DFT results

[DFT (PBEsol)] orthorhombic tungsten aluminum oxide WAlO₄ [Cmmm, orthorhombic]: density of states N(E) averaged over approximately E_F ± 0.2 eV = 0.218 states/eV per atom
[PET-OMat-S (machine-learned potential)] trigonal carbon diselenide [P3̄m1, trigonal] (remark: doubtful: it includes the strain energy of another functional's geometry): ΔE (vs. Pnma phase) = 660.6 meV atom⁻¹
[DFT (PBEsol)] rhombohedral KClF₆ [R3̄m, rhombohedral], under biaxial strain of +1.6% in the (112̄0) plane, other dimensions fixed: calculated energy band gap = 3.2 eV
[DFT (PBEsol)] tetragonal tin carbide Sn₁₃C [I4̄m2, tetragonal]: ΔE_f = 0.3 eV atom⁻¹
[PET-OMat-S (machine-learned potential)] hexagonal YbAu₂ intermetallic [P6/mmm, hexagonal]: volume = 21 A^3/atom; vs lab value: YbAu2 (I4/mmm): volume 19.53 Å³/atom (diffraction)
[r2SCAN meta-GGA] tetragonal radium chromium sulfide RaCrS₂ [P4/nmm, tetragonal]: net magnetization = 1.0 μB per atom
[PET-OMat-S (machine-learned potential)] tetragonal Ag₂CuAl intermetallic [P4/mmm, tetragonal]: elastic stiffness constant C44 = 52.31 GPa, ν_VRH = 0.381, polycrystalline longitudinal sound velocity = 4.045 km s⁻¹, polycrystalline shear wave velocity = 1.775 km s⁻¹, Debye temperature from elastic constants = 238.9 K
[r2SCAN meta-GGA] monoclinic barium tungsten arsenide BaWAs₃ [C2/m, monoclinic]: volume = 29 A^3/atom
[PET-OMat-S (machine-learned potential)] monoclinic Pd₂In intermetallic [C2/m, monoclinic]: volume = 17 A^3/atom
[PET-OMAD-S (machine-learned potential)] monoclinic In₃GaAl₆As₆Sb₄ [C2, monoclinic], +1% strain applied along the [100] axis: energy difference ΔE with respect to the unstrained lattice = 0.464 meV atom⁻¹, applied uniaxial stress (σ > 0 for tension) = 0.539 GPa
[SevenNet-0 (machine-learned potential)] L21 FeCo₂In: shear modulus (VRH average) = 43.15 GPa, aggregate Young's modulus Y (VRH) = 120.6 GPa, elastic stiffness constant C11 = 236.5 GPa, elastic stiffness constant C12 = 177.5 GPa, elastic stiffness constant C44 = 55.68 GPa, ν_VRH = 0.398
[GAM] monoclinic zinc cadmium tin oxide ZnCdSn₄O₆ [Pm, monoclinic]: hole eff. mass (directional harmonic avg.) = 1.567 mₑ
[MACE-MPA-0 (machine-learned potential)] orthorhombic cobalt copper oxide CoCuO₄ [Cmmm, orthorhombic]: minimum optical phonon frequency ω_min at the Γ point (imaginary modes negative) = 67.73 cm^-1
[DFT (PBEsol)] tetragonal Sc₆TiV₃Ag₂ intermetallic [I4mm, tetragonal] (remark: not the ground state; doubtful): net magnetization = 0.6 μB per atom
[DFT (PBEsol)] monoclinic Cu2SiS3 [Cc], +1.5% biaxial strain in the (001) plane: calculated minimum direct energy gap = 1.134 eV; vs lab value: unstrained Cu2SiS3 (Cc): band gap 2.56 eV (powder)
[DFT (PBEsol)] orthorhombic Cd₂SnGeP₄ [Aem2, orthorhombic]: crystallographic density D_x = 4.731 g/cm^3, average nearest-neighbor distance ⟨d_NN⟩ = 2.394 Å, length of lattice vector a = 8.195 Å, b-axis lattice constant = 8.193 Å, c-axis lattice parameter = 11.29 Å